Simulation summary

Ca2Mn3O8 (C2/m) / derived from a Pourbaix diagram (r2SCAN+U, with tabulated energies of ions and oxides) / largest driving force per Mn atom to decompose in water at pH 14 from 0.6 to 1.5 V 0.44 eV
monoclinic Cd$_{2}$Mn$_{3}$O$_{8}$ (No. 12) / derived from a Pourbaix diagram (r2SCAN+U, with tabulated energies of ions and oxides) / largest driving force per Mn atom to decompose in water at pH 14 from 0.6 to 1.5 V 0.33 eV